DFT results

When CaCrF5 [C2/c, monoclinic] is calculated with HSE, the volume per atom is 14.3 Å³ per atom. As measured, CaCrF5 (C2/c) has a volume of 14.11 Å³/atom (diffraction).

We ran DFT-LDA on the (101) surface of CaMg2Cu4 [I4/mcm] (11.1 Å film) and found that its density of states N(E) averaged over approximately E_F ± 0.2 eV is 0.403 states/eV per atom.

We ran rev-vdW-DF2 on WMo2SnS8 [Pm, monoclinic] and found that its volume per atom is 19.3 Å³ per atom.

We ran r2SCAN+rVV10 on the (110) face of Pb4SSe2Te [P4/mmm, tetragonal] (film thickness 15.4 Å) (remark: doubtful) and found that its surface energy σ is 0.26 J m⁻².

When a (11-20) film of GaAl3P3As (about 10 Å thick (on the ordered crystal's own axes), with Sb for the outermost As) is calculated with GGA-PBEsol, the conduction band minimum below the vacuum level is 3.99 eV.

When the (110) face of Sr3Al2Ge4 [C2/m, monoclinic] (film thickness 7.9 Å) is calculated with GGA-PBEsol, the theoretical E_g is 0.00 eV.

When a neutral Hf-on-Ge antisite defect in HfGe2SiO8 [C2/m, monoclinic] (24-atom cell, μ_i = μ_i(pure element)) is calculated with r2SCAN+rVV10 (remark: doubtful: it includes the strain energy of another functional's geometry), the ΔE_f is -4.90 eV.

When SrNi2Ge2 [Fmmm, orthorhombic] is calculated with HSEsol, the volume per atom is 17.3 Å³ per atom.

We ran GGA-PBEsol on Sn substituting for Ga in HfGaAl [P4/nmm] (1 in 8) and found that its density of states N(E) averaged over approximately E_F ± 0.4 eV is 0.413 states/eV per atom.

When the (0001) face of CaPd3Au2 [R-3m, rhombohedral] (film thickness 21.0 Å) is calculated with GGA-PBEsol, the surface energy σ is 1.15 J m⁻².

We ran GGA-PBEsol on B substituting for N (next to 3 Ta and 3 V) in Ta2NbVN4 [P-6m2] (1 in 16) and found that its energy of substitution is 3.00 eV.

We ran HSE on a substitutional Hg impurity at the Al site in MgZrRhAl [F-43m, cubic] (1 in every 8 substituted) (remark: doubtful: it includes the strain energy of another functional's geometry) and found that its energy of substitution is 1.49 eV.

When a neutral In vacancy in In2PbMnCl6 [R-3] (30-atom cell) is calculated with GGA-PBEsol, the total spin magnetic moment of the cell is 13.98 μ_B and the maximum site-projected spin moment is 4.235 μ_B.

When K2MgCoH6 [P-3m1] is calculated with PET-OMat-S (machine-learned potential), the softest optical mode frequency at q = 0 (negative if unstable) is 91.39 cm-1.

We ran GGA-PBEsol on the (110) surface of MgSiO3 post-perovskite [Cmcm] (7.7 Å film) and found that its surface energy σ is 1.75 J m⁻².

When Heusler MnCu2In is calculated with r2SCAN+rVV10, the total magnetic moment per atom is 0.99 Bohr magnetons per atom. Experimentally, it has a saturation moment per atom of 0.988 μB (L21, spontaneous magnetisation at 4.2 or 5 K).

When the (11-20) face of BaAgZn2 [R3m, rhombohedral] (film thickness 11.2 Å) is calculated with MGGAC, the WF is 3.00 eV.

When Ca2RuAlO6 [Fm-3m, cubic] is calculated with LDA (VWN) (remark: not the ground state), the total magnetic moment per atom is 0.10 Bohr magnetons per atom.

When the (111) face of L12 Pt3In [Pm-3m, cubic] (film thickness 9.2 Å) is calculated with r2SCAN+D3(BJ)+SOC, the theoretical E_g is 0.00 eV. Experimentally, bulk Pt3In (Cu3Au type, Pm-3m) has a band gap of 0 eV (a metal, no gap).

When AgZnHgGaS2Se2 [Cm, monoclinic] is calculated with GGA-PBEsol, the G_VRH is 19.09 GPa, the E_VRH is 51.59 GPa, the highest Gamma-point phonon wavenumber of the calculated cell is 344.6 cm-1, the mixing energy relative to AgHg2GaS2Se2 and AgZn2GaS2Se2 in the Cm structure is 6.470 meV atom⁻¹, the Poisson's ratio (Voigt–Reuss–Hill average) is 0.351 and the isotropic aggregate V_P is 3.743 km/s.

We ran r²SCAN on a neutral Ga-on-Ta antisite defect in TaPd9Ga2 [P4/mmm, tetragonal] (cell size N_atoms = 48) and found that its density of states N(E) averaged over approximately E_F ± 0.4 eV is 0.462 states/eV per atom.

We ran PET-MAD-S 1.6 (machine-learned potential) on the (11-20) face of NaBC [P6_3/mmc, hexagonal] (film thickness 8.4 Å) and found that its surface energy σ is 1.59 J m⁻².

When the (11-20) face of SrBeAsH [P3m1, trigonal] (film thickness 7.9 Å) is calculated with GGA-PBEsol, the valence band maximum below the vacuum level is 4.23 eV.

We ran MACE-MPA-0 (machine-learned potential) on BeSeO [P2_13, cubic] and found that its highest Gamma-point phonon wavenumber of the calculated cell is 420.3 cm-1.

We ran r²SCAN on a substitutional As impurity at the N site in Ba6PdN [R-3, rhombohedral] (1 in every 4 substituted) and found that its density of states N(E) averaged over approximately E_F ± 0.4 eV is 0.954 states/eV per atom.

When YRh4CuGa2 [P4/mmm, tetragonal] is calculated with r²SCAN, the a-axis lattice constant is 4.340 Å and the unit cell dimension c is 6.242 Å.

We ran HSE on a neutral Ga-on-Pt antisite defect (site 2 of 4) in Hf2Pt9Ga [P4/mmm, tetragonal] (cell size N_atoms = 24) and found that its density of states N(E) averaged over approximately E_F ± 0.4 eV is 0.193 states/eV per atom.

When an atomically thin sheet of CuSe2Cl [P2_1/c, monoclinic] (layer number N = 1) is calculated with r2SCAN+D3(BJ), the energy of cleavage is 0.32 J m⁻².

We ran GGA-PBEsol on SrScCuTe3 [Cmcm, orthorhombic] and found that its ΔE_f is -1.12 eV/atom.

When a substitutional S impurity at the F site in Rb2CaZnF6 [Fm-3m, cubic] (1 in every 24 substituted) is calculated with DD-RSH-CAM (remark: doubtful: the run may have ended in a false, metastable or unconverged electronic or spin state), the theoretical largest energy gap near the Fermi level is 6.080 eV, the theoretical highest occupied to lowest unoccupied eigenvalue gap is 0.000 eV and the maximum site-projected spin moment is 0.625 μ_B.

We ran r2SCAN+rVV10 on a neutral vacant Se site (site 2 of 4) in PtSeTe [P3m1, trigonal] (36-atom cell, μ_i = μ_i(pure element)) and found that its ΔE_f is 1.89 eV.

We ran TASK on a sheet of InSb5Se4Te5 [Cm] (1 layer) (remark: doubtful) and found that its conduction band minimum below the vacuum level is 3.95 eV.